Computed values

cubic ordered Ga$_{0.25}$Al$_{0.75}$N (No. 215), +0.8% biaxial strain in the (001) plane; DFT-PBEsol; density: 3.983 g/cm³; mean distance to the nearest neighbour: 1.906 Å; shortest distance from Al to its first shell of neighbours: 1.900 Å; longest distance from Al to its first shell of neighbours: 1.900 Å; strain normal to the (001) plane: -0.892 %
TiSSe, sheet; DFT (LDA); density of states within about 0.2 eV of the Fermi level: 0.244 states/eV per atom
monoclinic InAl$_{5}$PAs$_{5}$ (No. 8); DFT-r2SCAN; lattice constant a: 17.59 Å; lattice constant b: 4.035 Å; lattice constant c: 8.081 Å; density: 3.898 g/cm³; mean distance to the nearest neighbour: 2.450 Å; β of the conventional cell: 103.3 °
RhCo11 (Pmm2); DFT-PBEsol; net moment: 1.50 μB per atom
cubic Li$_{2}$AuSn (No. 216); PW91; density of states within about 0.2 eV of the Fermi level: 0.261 states/eV per atom; mean Fermi velocity: 10.29 10⁵ m/s
tetragonal ordered Sr$_{0.5}$Ba$_{0.5}$HfO$_{3}$ (No. 123), on the lattice of SrPbHf2O6; DFT-PBEsol; shear modulus (Hill average): 110.8 GPa; Young's modulus (Hill average): 277.9 GPa; elastic constant C11: 389.2 GPa; elastic constant C12: 89.54 GPa; elastic constant C13: 87.11 GPa
tetragonal Sc$_{3}$Si$_{2}$N$_{3}$O$_{4}$ (No. 119); SCAN; theoretical band gap: 1.80 eV
hexagonal Eu$_{2}$NiGa$_{3}$ (No. 194); PBE+U; energy of formation: -0.42 eV per atom
monoclinic RhCu$_{2}$Al$_{6}$ (No. 12), at 10 GPa; DFT-r2SCAN; volume: 15.0 Å³ per atom
Si, at 1.5 GPa; r²SCAN+rVV10; shear modulus (Hill average): 68.78 GPa; Young's modulus (Hill average): 169.5 GPa; elastic constant C11: 175.4 GPa; elastic constant C12: 70.58 GPa; elastic constant C44: 82.49 GPa [lab value: Si (Fd-3m) at ambient pressure: shear modulus = 64.1 GPa, Young's modulus = 179 GPa (single crystal, 298 K, whisker), C44 = 79.6 GPa (single crystal, 298 K, adiabatic); Si (cubic, Fd-3m) at ambient pressure: C11 = 165.6 GPa (single crystal), C12 = 63.9 GPa (single crystal, 298 K)]
hexagonal MnTe (No. 194), +1.2% biaxial strain in the (0001) plane; DFT-PBEsol; lattice constant a: 4.020 Å; lattice constant c: 6.131 Å; density: 7.065 g/cm³; mean distance to the nearest neighbour: 2.781 Å; shortest distance from Mn to its first shell of neighbours: 2.781 Å; longest distance from Mn to its first shell of neighbours: 3.066 Å [lab value: unstrained MnTe (NiAs type, P63/mmc): a = 4.12, c = 6.7 Å (composition may deviate from nominal); unstrained MnTe (α, NiAs type, P63/mmc): density = 6.08 g/cm³ (293 K, X-ray unit cell volume)]
W6C5 (C2/m); WC; energy of formation: 0.05 eV per atom
pyrochlore Cd$_{2}$Ta$_{2}$O$_{7}$; HSE06@PBE; theoretical smallest direct gap: 3.937 eV
Sc2YAlO6 (Cm); MACE-MPA-0 (machine-learned potential); bulk modulus: 77 GPa
L10 NiFe (No. 123); BLYP; volume: 11.8 Å³ per atom [lab value: volume = 11.49 Å³/atom (diffraction)]
orthorhombic ordered Sn$_{0.5}$Ge$_{0.5}$O (No. 36); HSE06@PBE; theoretical smallest direct gap: 3.050 eV
orthorhombic CoVS$_{4}$ (No. 65); DFT-PBE; theoretical band gap: 0.00 eV
rhombohedral ordered AlTe$_{0.5}$Se$_{0.5}$ (No. 160); PET-OMAD-S+D3(BJ) (machine-learned potential) (remark: without LO-TO splitting); top optical phonon: 440 cm⁻¹
tetragonal BaMnPBi (No. 139); DFT-PBEsol; energy of formation: -0.61 eV per atom
rhombohedral BaCu$_{3}$Cr$_{4}$O$_{12}$ (No. 148); PBE+U; energy of formation: -1.83 eV per atom
trigonal SbGaAl$_{2}$N$_{4}$ (No. 156); revPBE; theoretical band gap: 0.00 eV
Hf2TiS6, sheet, -0.75% biaxial strain in its plane; DFT-PBEsol; electron affinity: 5.59 eV
tetragonal LaIrP (No. 109), -2.25% biaxial strain in the (110) plane, other dimensions held; PET-OMAD-S (machine-learned potential) (remark: without LO-TO splitting); top optical phonon: 382 cm⁻¹
rhombohedral InBiCr$_{2}$O$_{6}$ (No. 146); PET-OMat-S (machine-learned potential); lowest optical phonon at the zone centre (negative if imaginary): 113.6 cm⁻¹